formula & space group & case & experimental value & method & remark & result \\
\hline
strontium bismuth vanadium oxide Sr2BiV3O11 & P-1 & - & - & r²SCAN+U & - & ΔHf -2.63 eV per atom \\
baddeleyite-type HfO2 & - & - & band gap = 5.7 eV (monoclinic) & HSE06 hybrid DFT & - & computed electronic band gap 5.69 eV \\
Cd16CTe16 & C2 & non-spin-polarized & - & r²SCAN+rVV10 & - & ΔHf -0.33 eV per atom \\
hafnium nickel germanide HfNi3Ge2 & C2/m & - & - & r2SCAN meta-GGA & - & density 10.11 g/cm³; formation energy with respect to competing phases 45 meV atom⁻¹; cohesive energy 5.17 eV per atom; total density of states (TDOS) at EF 0.47 per eV per atom \\
chromium manganese cobalt silicide CrMnCoSi & F-43m & - & - & r2SCAN meta-GGA & - & bulk modulus B 164 GPa \\
Dy2ThGa4 intermetallic & Immm & (001) face & - & r2SCAN meta-GGA & on (001), O next to Dy, H to Dy and Ga & Ea(H2O* dissociation, r2SCAN) 0.33 eV; E_ads(dissociated H2O, adjacent fragments, r2SCAN) -1.83 eV; r²SCAN transition state energy for dissociative chemisorption of H2O -0.554 eV \\
cadmium zinc sulfide CdZn3S4 & P-43m & - & Cd0.25Zn0.75S (alloy, P63mc): band gap = 3.2 eV (film, optical absorption) & HSE06 hybrid DFT & - & computed smallest valence-to-conduction band separation at the same k-point 2.94 eV; computed Eg (with SOC) 2.92 eV \\
pyrochlore Ca2Nb2O7(211) & - & - & - & r²SCAN+rVV10 & a learned potential puts a cut that couldn't be used 0.31 J/m² lower; the crystal distorts in a learned potential & EA (semi-local DFT) 3.20 eV; ionization potential (semilocal DFT) 5.18 eV \\
barium magnesium silicide BaMg4Si3 & P4/mmm & (101) face & - & r2SCAN meta-GGA & - & surface energy 0.81 J m⁻² \\
In2O3 & Pbcn & - & In2O3 (Ia-3): bulk modulus = 184 GPa (powder, synchrotron XRD in diamond anvil cell at room temperature) & r2SCAN meta-GGA & - & bulk modulus B 183 GPa \\
CuGa5Se8 & P-42m & (001) surface & - & r²SCAN+rVV10 & - & surface energy 0.39 J m⁻² \\
La2GeS(100) & I4_1/amd & - & - & r²SCAN+rVV10 & - & surface energy 0.81 J m⁻² \\
Bi3OTe3(10-11) & P6_3/m & - & - & r²SCAN+rVV10 & - & surface energy 0.32 J m⁻² \\
cesium copper oxide CsCuO & I4/mmm & (001) face & - & r²SCAN+rVV10 & - & surface energy 0.35 J m⁻² \\
yttrium gallium germanide YGaGe & P6_3/mmc & (10-12) face & - & r2SCAN meta-GGA & - & surface energy 0.74 J m⁻² \\
Ti8C4O3 & R-3m & - & - & r2SCAN meta-GGA & - & γ (most stable face and termination) 1.68 J m⁻²; work function of the most stable termination of the lowest-energy surface 2.93 eV \\
orthorhombic GeS2 & - & interstitial magnesium atom (Mg(i)) & - & the study of a defect (r²SCAN, against HSE06's band edges) & - & defect formation energy at mid-gap under the most favorable growth conditions 1.66 eV; formation energy of the interstitial with the Fermi level at midgap, referenced to the pure element -1.23 eV \\
Ni3Pt4Al & I4/mmm & - & - & r2SCAN meta-GGA & - & bulk modulus B 222 GPa \\
α-quartz GeO2 & P3_121 & - & volume = 13.53 Å³/atom (diffraction) & r2SCAN meta-GGA & - & V/N 13.6 Å3/atom \\
Mg7Sc16SbO32 & P-43m & - & - & r²SCAN0 & - & V/N 12.0 Å3/atom \\
hafnium titanium nitride Hf2TiN3 & I4/mmm & interstitial boron atom (B(i)) & - & r2SCAN meta-GGA & with the framework broken & binding energy of a single interstitial B atom -3.23 eV \\
TmPdGa2 intermetallic & Cmcm & (021) face & - & r2SCAN meta-GGA & - & surface energy 1.47 J m⁻² \\
Ta3Ge & P42/n & interstitial Ni & - & DFT-LDA & - & binding energy of a single interstitial Ni atom -1.84 eV; ΔV on adding one Ni atom 13.2 Å3; change in total magnetization of the cell upon insertion of one Ni atom 0.00 μ_B \\
Zr2N & P42/mnm & (100) surface & - & the study of adsorption in HSE06+D4 (starting from r²SCAN's structures) & - & ΔE_Cl* (HSE06+D4) -3.59 eV \\
Tb4Pt3Zn intermetallic & Pmm2 & - & - & r2SCAN meta-GGA & - & elastic shear modulus 30 GPa; modulus of elasticity in tension 81 GPa \\
aluminum bismuth arsenide Al8BiAs7 & F-43m & - & - & r2SCAN meta-GGA & - & V/N 23.9 Å3/atom \\
CsTaSBr4(100) & C2 & - & - & r²SCAN+rVV10 & - & EA (semi-local DFT) 4.64 eV; ionization potential (semilocal DFT) 6.96 eV \\
calcite-type SrCO3 & R-3c & - & - & an estimate of Ce³⁺'s light (PBEsol ΔSCF and a learned potential's force constants) & - & estimated Stokes shift for trivalent cerium 0.19 eV; estimated spectral width of each of the two luminescence bands of trivalent cerium at 300 K 182 meV \\
ScBO3 & C2/c & neutral missing oxygen atom (V(O)) & - & r2SCAN meta-GGA & - & ΔM_tot per vacancy 0.00 μ_B \\
Ta2PdS6 & C2/m & - & - & r²SCAN+rVV10 & - & density 6.25 g/cm³; formation energy with respect to competing phases -29 meV atom⁻¹; cohesive energy 5.38 eV per atom \\
NaCl-type SrO & - & - & - & r2SCAN meta-GGA & - & magnetization M 0.00 μ_B/atom \\
calcium niobium nitride CaNbN2 & R-3m & (10-14) face & - & GGA-PBEsol & - & surface energy 0.93 J m⁻² \\